DFT results

Within r2SCAN, orthorhombic Ca-Ag compound CaAg in Cmcm is found to have a volume of 26.8 Å³ per atom. Measurements on it find a volume of 27.22 Å³/atom (diffraction).
Within SCAN+rVV10, TaTiC in Cm is found to have a volume of 13.3 Å³ per atom.
Within LDA, Ta4N3 in I4/mmm (+0.8% uniaxial strain along [001]) is found to have a volume of 11.4 Å³ per atom.
tetragonal AsB4P2Sb in P-4m2 was studied in PET-OMAD-S (machine-learned potential), where its volume equals 13.5 Å³ per atom.
monoclinic NaY2AgSe4 (sodium yttrium silver selenide) in P2/m was studied in PBEsol, where its volume equals 23.8 Å³ per atom.
Within AFQMC, zinc-blende OSr is found to have a volume of 21.7 Å³ per atom. As measured, OSr (Fm-3m) has a volume of 17.19 Å³/atom (298 K, diffraction).
Within r2SCAN, Ag2HfSeTe2 in Cmc21 is found to have a volume of 26.2 Å³ per atom.
tetragonal HfNbO4 (hafnium niobium oxide) in I-4m2 was studied in MACE-MPA-0 (machine-learned potential), where its volume equals 13.8 Å³ per atom.
Within LDA, tetragonal LaRhNiP2 (lanthanum rhodium nickel phosphide) in I-4m2 is found to have a volume of 15.5 Å³ per atom.
YHfZr2 in P4/mmm was studied in PBEsol+SOC, where its volume equals 23.5 Å³ per atom.
rhombohedral Na2AgTlBr6 (sodium silver thallium bromide) in R3 was studied in HSE06, where its volume equals 30.1 Å³ per atom.
Within optB86b-vdW, tetragonal ScHfO (scandium hafnium oxide) in P4/nmm is found to have a volume of 14.7 Å³ per atom.